HSE06 run on TiIrAu (C2/m) finished: calculated bandgap = 0.00 eV
LDA run on Ag2ClBr (I-42d), (110) surface, 10.6 Å thick film finished: calculated bandgap = 1.41 eV
PBEsol run on kotulskite (PdTe) (P63/mmc), (11-20) surface, 6.2 Å film finished: calculated bandgap = 0.00 eV [lab value: bulk PdTe (P63/mmc): band gap = 0 eV (a metal, no gap)]
HSE06 run on RaIrPtSe6 (P312) finished: calculated bandgap = 0.00 eV
HSE06 run on CrB-type VB, (100) surface, 4.5 Å thick film finished: calculated bandgap = 0.00 eV [lab value: bulk VB (Cmcm): band gap = 0 eV (metallic, no gap)]
LDA run on LaAuO (R-3m), (11-20) surface, 10.1 Å thick film finished: calculated bandgap = 0.91 eV
HISS run on YInO3 (Pnma) finished: calculated bandgap = 5.21 eV [lab value: YInO3 (P63cm): band gap = 3.8 eV (powder, diffuse reflectance edge)]
HSE06 run on Cu6Zn5Ge (P2/m), (001) surface, 12.7 Å thick film finished: calculated bandgap = 0.00 eV
HSE06 run on ZnTeO3 (Pnma) finished: calculated bandgap = 4.45 eV
LDA run on Pb2CdS3 (Immm), (001) surface, 18.2 Å film finished: calculated bandgap = 0.48 eV
HSE06 run on Sc3AsTe (P2_1/m), (010) surface, 5.9 Å thick film finished: calculated bandgap = 0.00 eV
HISS run on Co5Pd (P-3m1), (10-10) surface, 4.4 Å thick film finished: calculated bandgap = 0.00 eV